[r2SCAN+rVV10] FeKCs₃Se₃ (space group P31c, #159): largest local moment = 3.28 Bohr magnetons, μ_0M_s = 0.00 T, energetic preference for ferromagnetism over the lowest-lying alternative ordering = -1 meV per magnetic atom
[GGA-PBE] Cr₂SiO₄ (space group Fddd, #70): largest local moment = 2.63 Bohr magnetons, μ_0M_s = 0.00 T, energetic preference for ferromagnetism over the lowest-lying alternative ordering = -308 meV per magnetic atom
[r2SCAN+U] CrCa₂SbO₆ (space group P3̄1c, #163): largest local moment = 2.41 Bohr magnetons, μ_0M_s = 0.00 T, energetic preference for ferromagnetism over the lowest-lying alternative ordering = -4 meV per magnetic atom [experimental value: CrCa2SbO6 (P21/c): ordered moment 2.564 μB (for Cr, 2 K, neutron powder diffraction), saturation moment per atom 0.235 μB (polycrystal, 2 K, magnetization)]
[r²SCAN] IrAgF₇ (space group Imma, #74): largest local moment = 0.93 Bohr magnetons, μ_0M_s = 0.14 T, absolute spin polarisation at the Fermi level = 83 %, energetic preference for ferromagnetism over the lowest-lying alternative ordering = 6 meV per magnetic atom